compound & space group & case & theory & remark & result & experiment \\
\hline
SrRu₂BGe₂ & P4/mmm & Ba_Sr, site fraction 1/4 & MS-PBEl & - & electronic DOS in a window of about ±0.4 eV centered on the Fermi energy 0.389 states/eV per atom & - \\
Sc3Co2Zn3 & P-62m & neutral Zn interstitial, 24-atom cell & HISS & - & electronic DOS in a window of about ±0.4 eV centered on the Fermi energy 0.516 states/eV per atom & - \\
Mg3VO4 & Pm-3m & neutral V vacancy, 32-atom cell, from the pure elements & SCAN & doubtful: it includes the strain energy of another functional's geometry & energy of formation 0.7 eV & - \\
orthorhombic NiGe(110) slab & Pnma & film 8.7 angstroms in thickness & DFT (r2SCAN) & - & workfunction 4.6 eV & - \\
intermetallic NiCu₅(100) slab & C2/m & film 7.5 angstroms in thickness & DFT (r2SCAN) & - & electronic DOS in a window of about ±0.2 eV centered on the Fermi energy 0.457 states/eV per atom & - \\
SrInP & P4/nmm & - & DFT (r2SCAN) & - & unit-cell parameter a 4.349 Å; unit-cell edge length c 9.237 Å; crystallographic density D_x 4.437 g/cm3; mean distance to the closest neighbouring atom 2.661 Å; minimum nearest-neighbour distance 2.453 Å & - \\
TaW2S4Se2 & - & sheet & optB86b-vdW & doubtful & workfunction 5.5 eV & - \\
intermetallic TaWMo₂ & P4/mmm & neutral W_Mo, cell size N_atoms = 32 & DFT-PBEsol & - & electronic DOS in a window of about ±0.4 eV centered on the Fermi energy 0.469 states/eV per atom & - \\
Sc₄C₂SbP & P6̄m2 & As_Sb, site fraction 1/4 & r²SCAN+SOC & - & electronic DOS in a window of about ±0.4 eV centered on the Fermi energy 0.218 states/eV per atom & - \\
intermetallic SrRhAuGa₂(110) slab & P4/nmm & film 8.7 angstroms in thickness & DFT-PBEsol & - & surface formation energy 1.2 J/m² & - \\
V8Mo4Cr & C2/m & - & DFT (r2SCAN) & - & unit-cell parameter a 9.031 Å; cell length b 4.306 Å; unit-cell edge length c 9.793 Å; crystallographic density D_x 7.827 g/cm3; mean distance to the closest neighbouring atom 2.549 Å; conventional unit cell angle β 110.0 ° & - \\
CuGaOS & P21/c & (001) surface, 5.9 Å film & DFT (r2SCAN) & - & electron affinity 3.5 eV & - \\
intermetallic Nb₈Ir(100) slab & I4/mmm & film 19.4 angstroms in thickness & DFT (r2SCAN) & - & electronic DOS in a window of about ±0.2 eV centered on the Fermi energy 0.908 states/eV per atom & - \\
intermetallic TiIr₆Rh & Fm3̄m & Co_Rh, site fraction 1/4 & DFT-PBEsol & - & electronic DOS in a window of about ±0.4 eV centered on the Fermi energy 0.867 states/eV per atom; spin polarisation in the vicinity of the Fermi level 0.66 %; maximum spin magnetic moment on a single atom 1.338 μ_B & - \\
BaMnWO₆ (barium manganese tungsten oxide) & P312 & neutral Baᵢ, cell size N_atoms = 27 & DD-RSH-CAM & - & calculated widest band gap in the vicinity of the Fermi level 4.272 eV; calculated electronic gap between occupied and empty levels 4.272 eV; total magnetic moment per cell 11 μ_B; maximum spin magnetic moment on a single atom 4.633 μ_B & - \\
intermetallic MgPtCuIn(110) slab & F4̄3m & film 9.0 angstroms in thickness & HSEsol & doubtful & electronic DOS in a window of about ±0.2 eV centered on the Fermi energy 0.221 states/eV per atom & - \\
intermetallic Pd₂AgSn & P4/mmm & Au_Pd (next to 8 Pd and 4 Sn), site fraction 1/16 & SG4 & - & electronic DOS in a window of about ±0.4 eV centered on the Fermi energy 0.500 states/eV per atom & - \\
CsCuBr₃ (cesium copper bromide) & I4/mmm & neutral V_Br (site 1 of 2), cell size N_atoms = 30 & HISS & - & calculated widest band gap in the vicinity of the Fermi level 1.359 eV; maximum spin magnetic moment on a single atom 0.611 μ_B & undoped CsCuBr3 (orthorhombic, face-sharing octahedral dimers, C2221): band gap 1.8 eV (powder, 300 K, diffuse reflectance UV-Vis) \\
intermetallic FePt₃Ni₂ & P1̄ & - & MACE-MPA-0 (machine-learned potential) & - & cell volume per atom 14 Å^3/atom & - \\
WO3 & Pbcn & V substituting for W, 1 in 8 & SCAN+rVV10 & doubtful & total magnetic moment per cell 0.334 μ_B; maximum spin magnetic moment on a single atom 0.076 μ_B & - \\
Ru2Al3 & I4/mmm & (110) surface, 4.3 Å film & DFT (LDA) & - & workfunction 4.9 eV & - \\
Ga₆PAs₃Sb₂ & C2 & Si_Ga (next to 2 As, 1 P and 1 Sb), site fraction 1/24 & SevenNet-l3i5 (machine-learned potential) & - & substitution energy 0.8 eV & - \\
InAlPAs & I212121 & neutral F interstitial, 32-atom cell, from the pure elements & r²SCAN+D3(BJ)-ATM & doubtful: it includes the strain energy of another functional's geometry & energy of formation -2.1 eV & - \\
MgMnIn₄Se₃S₅ & Cm & - & DFT (r2SCAN) & - & maximum spin magnetic moment on a single atom 4.383 μ_B & - \\